Simulation summary

When Li2B4O7 (I41cd) is measured, the formation enthalpy is -3390 kJ/mol (298.15 K, National Bureau of Standards selected thermochemical value). BEEF-vdW, with its ensemble's spread predicts that tetragonal Li2B4O7 (dilithium tetraborate) (I41cd, #110) has an energy of formation of -2.42 eV per atom.

Measurements on ZrCoSb (F-43m) find a bulk modulus of 135 GPa. OFR2 predicts that half-Heusler ZrCoSb has a bulk modulus of 147 GPa.

vdW-DF3-opt2 predicts that FeGe(OH)6 (P1) has a net moment of 0.29 μB per atom.

In the lab, Na2Mg(CO3)2 (R-3) shows a volume of 10.52 Å³/atom (diffraction). SCAN predicts that eitelite Na2Mg(CO3)2 has a volume of 10.2 Å³ per atom.